{"formula": "CaCdO2", "sg": "P4/mmm", "case": "+1.2% biaxial strain parallel to (001)", "xc": "HSE06@PBE", "calculated smallest valence-to-conduction band gap at the same k-point [eV]": 2.527, "lab value": "unstrained Cd0.5Ca0.5O (alloy, Fm-3m): optical gap = 2.83 eV"}
{"formula": "lithium chloride", "sg": "P6_3/mmc", "xc": "DFT-PBE", "lowest zone-centre optic mode frequency (negative when imaginary) [cm⁻¹]": 110.1, "direction-averaged optical dielectric constant": 2.960, "static refractive index n(0) averaged over directions": 1.720, "signed birefringence (n_ε − n_ω)": -0.003, "lab value": "LiCl (Fm-3m): electronic permittivity = 2.79 (square of refractive index); LiCl (NaCl type, Fm-3m): refractive index = 1.662 (at 589 nm, 291 K)"}
{"formula": "ZrCrN2", "sg": "P-6m2", "case": "on the lattice of ZrMoN2", "xc": "PW91", "remark": "doubtful", "mean density of states in a window of roughly ±0.2 eV centred on E_F [states/eV per atom]": 0.461, "average Fermi velocity [10⁵ m/s]": 1.613}
{"formula": "Sn2SSe3", "sg": "P-3m1", "case": "P-3m1 order with 25% unlike pairs", "xc": "PBE+rVV10L", "remark": "doubtful: it includes the strain energy of another functional's geometry", "energy difference ΔE with respect to the P3m1 ordered configuration [meV atom⁻¹]": 0.149}
{"formula": "Zn3Pb5O8", "sg": "Imm2", "xc": "SevenNet-0 (machine-learned potential)", "remark": "doubtful: it relaxed to a cell whose proportions differ from the given one's by over 8%; without LO-TO splitting", "top zone-centre optical mode [cm⁻¹]": 528}
{"formula": "layered hexagonal AlN", "sg": "P63/mmc", "case": "at 10 GPa", "xc": "PW91", "G_Hill [GPa]": 133.7, "isotropic Young's modulus in the Voigt–Reuss–Hill (VRH) scheme [GPa]": 340.2, "enthalpy difference with respect to wurtzite [meV atom⁻¹]": 76.89, "lab value": "AlN (P63mc) at ambient pressure: shear modulus = 131 GPa, Young's modulus = 320 GPa (ceramic, hot isostatically pressed)"}
{"formula": "K2Ni2O3F2", "sg": "C2/m", "xc": "PBE+U", "unit cell dimension a [Å]": 11.58, "b-axis lattice constant [Å]": 8.307, "c [Å]": 6.437, "interaxial angle β in the conventional cell [degrees]": 92.20}
{"formula": "tetragonal rutile tin(IV) oxide", "case": "+1% biaxial strain parallel to (001)", "xc": "GW (G0W0 from PBE)", "calculated E_g [eV]": 2.35, "lab value": "SnO2 (P42/mnm): band gap = 3.5 eV (n-type electrode)"}
{"formula": "Ba2SrTi3O9", "sg": "Pm", "case": "-1.2% biaxial strain parallel to (001)", "xc": "DFT (r2SCAN)", "hole effective mass (harmonic mean over directions) [mₑ]": 1.240, "strain-induced change in total energy [meV atom⁻¹]": 2.476, "average in-plane stress (σ_xx + σ_yy)/2 (tensile > 0) [GPa]": -2.588}
{"formula": "Y2Al3B3N8", "sg": "Pm", "case": "on the lattice of In2Al3B3N8", "xc": "r2SCANh", "calculated smallest valence-to-conduction band gap at the same k-point [eV]": 2.438}
{"formula": "Fe3AsO4F3", "sg": "R3", "xc": "DFT (r2SCAN)", "net spin moment [Bohr magnetons per atom]": 0.00}
{"formula": "La3RuAl2O9", "sg": "P4/mmm", "xc": "vdW-DF", "mean density of states in a window of roughly ±0.4 eV centred on E_F [states/eV per atom]": 0.187}
{"formula": "demicheleite-(I) (bismuth thioiodide)", "xc": "PBEsol+D3", "calculated smallest valence-to-conduction band gap at the same k-point [eV]": 1.560, "lab value": "smallest direct gap = 1.63 eV (room-temperature photoluminescence peak)"}
{"formula": "ordered Sn0.5Si0.5O2", "sg": "Cmmm", "case": "+1.6% strain along the [100] axis, no transverse cell relaxation", "xc": "PBE+D3", "strain-induced change in total energy [meV atom⁻¹]": 3.992, "uniaxial stress (tension positive) [GPa]": 7.473}
{"formula": "HfZrSn2O8", "sg": "I-4", "xc": "SevenNet-0 (machine-learned potential)", "volume [Å³ per atom]": 11.8}
{"formula": "Zn2SSe", "sg": "P63mc", "case": "+1% biaxial strain in the (0001) plane", "xc": "Stillinger-Weber (force field)", "remark": "without LO-TO splitting", "top zone-centre optical mode [cm⁻¹]": 441}
{"formula": "bismuth antimonide", "sg": "P6_3mc", "xc": "PBE+D3", "E_f [eV/atom]": 0.17}
{"formula": "Hf2Au", "sg": "I4/mmm", "xc": "DFT-PBEsol", "remark": "without LO-TO splitting", "top zone-centre optical mode [cm⁻¹]": 171}
{"formula": "Nb2Si", "sg": "P-3m1", "xc": "DFT-PBEsol", "E_f [eV/atom]": -0.09}
{"formula": "YScAl2O6", "sg": "P-3m1", "xc": "MACE-MPA-0+D3(BJ) (machine-learned potential)", "G_Hill [GPa]": 88.50, "isotropic Young's modulus in the Voigt–Reuss–Hill (VRH) scheme [GPa]": 228.4, "second-order elastic constant C11 [GPa]": 264.2, "second-order elastic constant C12 [GPa]": 130.8, "second-order elastic constant C13 [GPa]": 142.9, "second-order elastic constant C33 [GPa]": 272.7}
{"formula": "Ni4PdCuSn2", "sg": "R-3m", "xc": "MACE-MPA-0 (machine-learned potential)", "lowest zone-centre optic mode frequency (negative when imaginary) [cm⁻¹]": 72.19}
{"formula": "ScTaInC", "sg": "P-3m1", "case": "P3m1 atomic arrangement with 0% mixed pairs", "xc": "RPBE", "mean density of states in a window of roughly ±0.4 eV centred on E_F [states/eV per atom]": 0.415}
{"formula": "SbTaSe4", "sg": "P-6m2", "case": "-3% biaxial strain parallel to (0001)", "xc": "PBE+D3(BJ)", "unit cell dimension a [Å]": 3.415, "c [Å]": 13.18, "crystal density [g/cm^3]": 7.713, "mean nearest-neighbor separation [Å]": 2.679, "shortest Se–X distance (X in the first shell) [Å]": 2.594, "longest Se–neighbour distance in the first coordination sphere [Å]": 2.765}
{"formula": "TiMoSTe3", "sg": "P3m1", "xc": "r2SCAN+rVV10", "remark": "doubtful: it includes the strain energy of another functional's geometry", "E_f [eV/atom]": -0.70}